β-cadmium diphosphide
functional: GGA-PBEsol
E_form: -0.12 eV atom⁻¹

Mg2Ge2PN3 (C2)
functional: PET-OMAD-S (machine-learned potential)
bulk modulus: 116 GPa

KVI₃ (P6₃/mmc, no. 194)
functional: MACE-MPA-0 (machine-learned potential)
remark: not the ground state
elastic constant C11: 26.65 GPa
elastic constant C12: 10.81 GPa
elastic constant C13: 6.81 GPa
elastic constant C33: 29.27 GPa
elastic constant C44: -2.10 GPa

In5N4Sb (R3m)
functional: GAM
volume: 19.8 Å^3/atom

Cd₆SeS₃Te₂ (C2, no. 5)
functional: LDA
remark: doubtful: it includes the strain energy of another functional's geometry
E_form: -0.50 eV atom⁻¹

BiPO4 (Cmcm)
functional: GGA-PBEsol
remark: without LO-TO splitting
maximum zone-center phonon frequency (no LO-TO splitting): 1021 cm^-1
experiment: BiPO4 (P21/c): highest zone-centre phonon = 1076 cm⁻¹ (FTIR of powder)

SrZnAgSn₂ (I4̄m2, no. 119)
functional: GGA-PBEsol
density of states within about 0.2 eV of the Fermi energy: 0.239 states/eV per atom
directionally averaged bare plasma frequency: 4.539 eV
Drude plasma frequency for light polarized in the basal plane: 4.821 eV
Drude plasma energy ħω_p along the c axis: 3.914 eV
directionally averaged resistivity–mean free path product: 21.74 10⁻¹⁶ Ω m²
basal-plane ρλ: 19.69 10⁻¹⁶ Ω m²

lithium zinc arsenide (Cmc2₁, no. 36)
functional: r²SCAN
volume: 16.6 Å^3/atom

SnGeCO₆ (P312, no. 149)
functional: r²SCAN
remark: without LO-TO splitting
maximum zone-center phonon frequency (no LO-TO splitting): 841 cm^-1

ZrNi₂P₂ (I4/mmm, no. 139)
functional: HSE
density of states within about 0.2 eV of the Fermi energy: 0.193 states/eV per atom

Sc2SiTe (R-3m)
functional: HSE03+SOC
remark: without LO-TO splitting
maximum zone-center phonon frequency (no LO-TO splitting): 317 cm^-1

CaNi3ZnAl (P2/m), -1% uniaxial strain along [100]
functional: HISS
density of states within about 0.2 eV of the Fermi energy: 0.359 states/eV per atom
strain energy: 0.517 meV per atom
uniaxial stress σ (positive in tension): -1.199 GPa

Sc₂Cd (P6₃/mmc, no. 194)
functional: HSE
remark: without LO-TO splitting
maximum zone-center phonon frequency (no LO-TO splitting): 268 cm^-1

Sn₃SeS₅ (P3m1, no. 156), +1.5% biaxial (0001) strain at constant perpendicular cell length
functional: rVV10
strain energy: 4.667 meV per atom
mean biaxial stress (tension positive): 1.995 GPa

YTl2BiSe2S2 (P2/m)
functional: LAK
E_form: -1.10 eV atom⁻¹

TaNiGe₂ (P4/mmm, no. 123)
functional: GGA-PBEsol
wavenumber of the lowest-lying optical phonon at the Brillouin zone centre (negative if imaginary): 87.62 cm^-1

CaPt₃B₂ (P6/mmm, no. 191)
functional: SCAN
remark: doubtful: it includes the strain energy of another functional's geometry
E_form: -0.72 eV atom⁻¹

L12 TiPd₃, +1.5% biaxial (111) strain at constant perpendicular cell length
functional: r²SCAN
average Fermi velocity: 2.163 10⁵ m/s
strain energy: 9.308 meV per atom
mean biaxial stress (tension positive): 6.455 GPa

Ni₅PtCo₂ (I4/mmm, no. 139)
functional: vdW-DF-cx
density of states within about 0.4 eV of the Fermi energy: 1.416 states/eV per atom
spin polarization near the Fermi level: -68.62 %
highest spin moment of any atom: 1.717 μ_B

In₆As₅Sb (P4̄m2, no. 115)
functional: PET-OMat-S (machine-learned potential)
E_form: -0.21 eV atom⁻¹

LaLuO3 (Pnma), +2% uniaxial strain along [100], other dimensions held
functional: r²SCAN
wavenumber of the lowest-lying optical phonon at the Brillouin zone centre (negative if imaginary): 73.20 cm^-1
mean electronic dielectric constant ε_∞: 4.342
direction-averaged n(0): 2.084

Hg₄MgZnSe₄Te₂ (C222, no. 21)
functional: LAK
remark: doubtful: it includes the strain energy of another functional's geometry
E_form: -0.37 eV atom⁻¹

Ti2WRh3 (P4/mmm)
functional: LDA
density of states within about 0.2 eV of the Fermi energy: 0.915 states/eV per atom

InGaSb₂ (P4̄m2, no. 115), (2,2) superlattice
functional: r²SCAN
crystal density: 5.563 g/cm3
average nearest-neighbour interatomic distance: 2.732 Å
cell parameter a: 4.490 Å
cell length c: 12.68 Å
average bond length from In to its 4 closest atoms: 2.811 Å
average bond length from Ga to its 4 closest atoms: 2.688 Å

WGeSi (Fdd2, no. 43)
functional: HSE
E_form: 0.03 eV atom⁻¹

Cs₄Cu₄Te₃Se (Cm, no. 8), uniaxial strain ε = -4.5% along [100]
functional: GW (G0W0@PBEsol)
calculated energy band gap: 2.50 eV

Hg₃Zn₂Se₅ (Imm2, no. 44)
functional: r²SCAN
crystal density: 7.045 g/cm3
average nearest-neighbour interatomic distance: 2.522 Å
cell parameter a: 4.195 Å
b lattice parameter: 21.05 Å
cell length c: 6.020 Å
average Se-site bond length (4 nearest neighbors): 2.588 Å

NbCo₂Cu (Fm3̄m, no. 225), lattice fixed to that of NbCo₂Al
functional: HSE
calculated energy band gap: 0.00 eV

SrMg₂Sn₂ (I4/mmm, no. 139)
functional: vdW-DF-cx
density of states within about 0.2 eV of the Fermi energy: 0.385 states/eV per atom
Voigt–Reuss–Hill shear modulus: 17.77 GPa
aggregate Young's modulus Y (VRH): 46.73 GPa
elastic constant C11: 74.27 GPa
elastic constant C12: 18.05 GPa
elastic constant C13: 30.02 GPa

K₃MgCuBiO₆ (C2, no. 5)
functional: HSE
remark: without LO-TO splitting
maximum zone-center phonon frequency (no LO-TO splitting): 573 cm^-1

GaAl4P5 (I-4)
functional: GGA-PBEsol
mean electronic dielectric constant ε_∞: 8.730
direction-averaged n(0): 2.955

Al₂PSb (Pmc2₁, no. 26)
functional: r²SCAN
remark: without LO-TO splitting
maximum zone-center phonon frequency (no LO-TO splitting): 422 cm^-1